compound, symmetry, case, functional, remark, result, measured
rhombohedral LaGaO3, R-3c, -, HISS, -, calculated minimum vertical band gap 6.891 eV, LaGaO3 (Pnma): band gap 4.4 eV
ZrV2O4, Imma, -, DFT (PBEsol), -, cell volume per atom 10.0 Å³ per atom, -
LiZnAs, P4/nmm, -, HSE06 hybrid DFT, -, cell volume per atom 17.6 Å³ per atom, -
CsH2I, Pmmn, -, HSE06+D3, -, calculated bandgap 5.52 eV, -
8H-SiC, -, uniaxial strain ∥ [1-100]: -3%, DFT-LDA, -, cell volume per atom 10.0 Å³ per atom, "unstrained SiC (8-layer polytype, P63mc): volume 10.34 Å³/atom (diffraction)"
Ti2Co3Cu, R-3m, -, r2SCAN meta-GGA, "doubtful: the cells may be in different spin or electronic states, so their differences needn't come from the stated change", cell volume per atom 12.8 Å³ per atom, -
ordered Si0.5Ge0.5, R-3m, -, r2SCAN meta-GGA, -, cell parameter a 3.925 Å; c 19.24 Å; density 3.910 g/cc; mean nearest-neighbour distance 2.394 Å, -
La2PbSnO6, R-3, -, evGW@r2SCAN, -, calculated bandgap 4.13 eV, -